DFT results

HfNF (space group F-43m) by PBEsol -> static dielectric constant ε<sub>0</sub> 28.4
GaAlSc<sub>4</sub>N<sub>6</sub> (space group C2/m), (001)-plane biaxial strain: +2.4% by LDA (VWN) -> average electron effective mass 0.36 m_e
SiGe (space group Pmma) by rSCAN -> theoretical E<sub>gap</sub> 0.58 eV; vs experiment: Si0.5Ge0.5 (alloy, amorphous): optical gap = 1.43 eV (film, hydrogenated a-Si,Ge:H, about 50 at.% Ge, magnetron sputtered, Tauc plot)
low-temperature 2H-MnBaO<sub>3</sub>, uniaxially strained by +1% along [0001] by PBEsol -> magnetization M 0.60 μ_B/atom
beta-V<sub>2</sub>Zn<sub>2</sub>O<sub>7</sub> by SevenNet-l3i5 (machine-learned potential) (remark: doubtful: it relaxed to a cell whose proportions differ from the given one's by over 8%) -> mean atomic volume 12.7 Å³ per atom; vs experiment: volume = 12.71 Å³/atom (diffraction)
GeSi<sub>4</sub>C<sub>5</sub> (space group P3m1), in the SnSi<sub>4</sub>C<sub>5</sub> lattice by PBEsol -> mean NN distance 1.940 Å, average Ge-site bond length (4 nearest neighbors) 1.988 Å
TaMoSe<sub>4</sub>, free-standing 2D crystal by PBEsol -> DOS within ~0.2 eV of E<sub>F</sub> 0.474 states/eV per atom
2H delafossite AlCuO<sub>2</sub> by PBEsol -> E<sub>f</sub> -2.12 eV atom⁻¹
GeSi2O6 (space group C2), +2% biaxial strain in the (001) plane by PBEsol (remark: doubtful) -> m<sub>h</sub>* (harmonic average over directions) 3.304 m_e
CrZnLi<sub>2</sub>F<sub>7</sub> (space group Ima2) by PBE+U -> E<sub>f</sub> -2.96 eV atom⁻¹
hP12-WB<sub>2</sub> (space group P6<sub>3</sub>/mmc), -2.4% biaxial strain in (10-10), no Poisson relaxation by PBE -> DOS within ~0.4 eV of E<sub>F</sub> 0.258 states/eV per atom, ΔE vs. the undeformed cell 30.10 meV/atom, half-trace of the in-plane stress tensor (compression negative) -22.60 GPa
AgBS2 (space group I-42d) by PET-OMat-S+D3(BJ) (machine-learned potential) -> lowest optical phonon frequency at Γ (imaginary shown as negative) 22.01 cm-1
AlAgCo (space group F-43m) by LDA (remark: not the ground state) -> DOS within ~0.2 eV of E<sub>F</sub> 1.928 states/eV per atom, mean Fermi velocity ⟨v<sub>F</sub>⟩ 1.682 10⁵ m/s, spin polarisation near the Fermi level -75.07 %, largest local magnetic moment (spin contribution) 1.438 μ_B
chalcopyrite MgSiN2 (space group I-42d), at 7.5 GPa by PBEsol -> orientationally averaged electronic relative permittivity ε<sub>r</sub>,∞ 4.483
Ga<sub>2</sub>InLuO<sub>6</sub> (space group P-3m1), (0001)-plane biaxial strain: -3% by PBEsol -> ε<sub>⊥</sub> (normal to the (0001) plane) 3.151 %
Ru<sub>4</sub>LaP<sub>12</sub> (space group Im-3) by LDA -> mean atomic volume 15.0 Å³ per atom
Pb2HfZrO6 (space group P4mm) by PBEsol -> E<sub>f</sub> -2.61 eV atom⁻¹
CuAu-ordered Ga<sub>2</sub>PAs by PET-OMAD-S (machine-learned potential) -> mean atomic volume 21.4 Å³ per atom
TaAlBa<sub>2</sub>O<sub>6</sub> (space group Fm-3m), relaxed from R-3 by GW (G0W0@PBE) -> theoretical E<sub>gap</sub> 5.27 eV
SnGe<sub>3</sub>O<sub>7</sub> (space group C2) by PBEsol -> m<sub>h</sub>* (harmonic average over directions) 1.875 m_e
CoPt3Ni2 (space group C2/m) by SevenNet-l3i5 (machine-learned potential) -> polycrystalline shear modulus in the Voigt-Reuss-Hill approximation 72.58 GPa, E<sub>Hill</sub> 196.4 GPa, VRH Poisson's ratio 0.353, v<sub>L</sub> (polycrystal) 4.535 km s⁻¹, polycrystalline transverse sound velocity 2.162 km s⁻¹, θ<sub>D</sub> from elastic constants 303.5 K
WC-type NbN, uniaxially strained by +1% along [1-100] by PBEsol (remark: without LO-TO splitting) -> highest-frequency Γ mode without LO–TO splitting 543 cm-1
In<sub>2</sub>Sb<sub>2</sub>AlP<sub>5</sub> (space group Cm) by rev-vdW-DF2 -> theoretical E<sub>gap</sub> 0.00 eV
Nb<sub>2</sub>LiCsO<sub>6</sub> (space group P4/mmm) by PBEsol -> C<sub>33</sub> 387.2 GPa, C<sub>44</sub> 77.70 GPa, VRH Poisson's ratio 0.269, v<sub>L</sub> (polycrystal) 7.707 km s⁻¹, polycrystalline transverse sound velocity 4.335 km s⁻¹, θ<sub>D</sub> from elastic constants 611.9 K